Simulation summary

[r²SCAN] cubic aluminum arsenide: G_VRH = 44.68 GPa, polycrystalline Young's modulus (Hill) = 112.2 GPa, C11 = 117.0 GPa, C12 = 56.15 GPa, C44 = 57.79 GPa; vs observed: shear modulus 42.4 GPa, Young's modulus 116 GPa, C11 119.3 GPa (zinc blende, 300 K), C12 57.5 GPa (zincblende), C44 59.9 GPa (zinc blende, 77 K)
[GGA-PBEsol] HfZrSe6, 2D slab, in-plane strain: +1%, biaxial (remark: doubtful): ionisation energy = 5.3 eV
[r²SCAN] Zr3NbC4 in Pm-3m: mass per unit volume = 6.851 g/cm^3, avg. NN distance r_NN = 2.325 Å, cell length a = 4.649 Å, average of the 6 shortest interatomic distances from the Nb site = 2.325 Å
[GGA-PBEsol] monoclinic MoCrGe2S2 in P2/m, #10, biaxially strained by -3% in the (001) plane: net magnetic moment μ = 0.0 Bohr magnetons per atom
[PET-OMat-S (machine-learned potential)] Sr2CaTeO6 in C2/m: atomic volume = 14 Å^3/atom; vs observed: Sr2CaTeO6 (P21/c): volume 13.91 Å³/atom (diffraction)
[GGA-PBE] trigonal HfTaNbC3 in P3m1, #156: atomic volume = 12 Å^3/atom
[r²SCAN] monoclinic TaMoC2 in C2/m, #12: density of states within about 0.4 eV of the Fermi energy = 0.407 states/eV per atom
[DFT-LDA] Sb2Se3 in Pnma, +2% biaxial strain in the (100) plane: directionally averaged hole effective mass (harmonic mean) = 0.402 mₑ, total energy per atom referenced to zero strain = 5.116 meV/atom, direction-averaged in-plane stress σ_ip (positive for tension) = 1.527 GPa
[MACE-MPA-0 (machine-learned potential)] InGaSe3 in I4/mcm (remark: doubtful: it relaxed to a cell whose proportions differ from the given one's by over 8%; without LO-TO splitting): maximum zone-center phonon frequency (no LO-TO splitting) = 199 cm^-1
[GGA-PBEsol] Cs2Pt3S2Se2 in Fmm2, +2% biaxial strain in the (001) plane, other dimensions held: directionally averaged hole effective mass (harmonic mean) = 0.991 mₑ, total energy per atom referenced to zero strain = 6.180 meV/atom, direction-averaged in-plane stress σ_ip (positive for tension) = 1.805 GPa
[HSE06@PBE] monoclinic arsenic triselenide (As2Se3) in C2/m, #12, biaxially strained by +3% in the (100) plane: calculated minimum direct band gap = 0.997 eV; vs observed: unstrained As2Se3 (phase not stated): smallest direct gap 2.0 eV (single crystal, 300 K, optical absorption)
[AM05] ZrTi2N3 in Immm, -0.5% biaxial strain in the (010) plane: density of states within about 0.2 eV of the Fermi energy = 0.413 states/eV per atom
[GGA-PBEsol] Co in Fm-3m: net magnetic moment μ = 1.6 Bohr magnetons per atom; vs observed: saturation moment per atom 1.7 μB (close-packed cubic)
[rigid-ion Morse (force field)] SnGeO4 in Cmmm, +2.25% shear strain between [010] and [001]: total energy per atom referenced to zero strain = 1.499 meV/atom, τ_shear = 2.011 GPa
[GGA-PBEsol] Hf2ZrSiO8 in Cmmm, on the lattice of Hf2ZrTiO8: electron effective mass m* = 0.90 mₑ
[PW91+SOC] cubic titanium carbide (TiC) in Fm-3m, #225, fixed HfC cell: density of states within about 0.2 eV of the Fermi energy = 0.168 states/eV per atom, Fermi-surface average of v_F = 5.320 10⁵ m/s
[DFT-LDA] simple cubic bismuth: atomic volume = 33 Å^3/atom; vs observed: Bi (R-3m): volume 35.07 Å³/atom (78 K, diffraction)
[GGA-PBEsol] orthorhombic Sr2ZrSnO6 in Amm2, #38: formation energy per atom = -2.9 eV per atom
[GGA-PBEsol] rhombohedral GaAlP2 in R3m, #160, biaxially strained by +2.4% in the (0001) plane (remark: doubtful): average electronic part of the relative permittivity = 9.714
[GGA-PBE] γ-tellurium dioxide in P2_12_12_1, #19, biaxially strained by +2% in the (100) plane, cell otherwise fixed: calculated minimum direct band gap = 3.124 eV; vs observed: unstrained TeO2 (alpha-TeO2 (paratellurite), P41212): smallest direct gap 3.79 eV (powder, diffuse reflectance spectroscopy)
[GGA-PBE] rhombohedral Li2HCl in R-3m, #166: formation energy per atom = -1.0 eV per atom
[GGA-PBEsol] tetragonal Cd2SeTe in P4/mmm, #123, fixed Sn2SeTe cell: density of states within about 0.2 eV of the Fermi energy = 0.480 states/eV per atom, Fermi-surface average of v_F = 3.959 10⁵ m/s
[MACE-MPA-0 (machine-learned potential)] rhombohedral GaIn3O6 in R3, #146: atomic volume = 12 Å^3/atom
[r²SCAN] tetragonal ZrTi3O8 in P-4m2, #115, biaxially strained by -2.4% in the (110) plane: total energy per atom referenced to zero strain = 10.24 meV/atom, direction-averaged in-plane stress σ_ip (positive for tension) = -5.397 GPa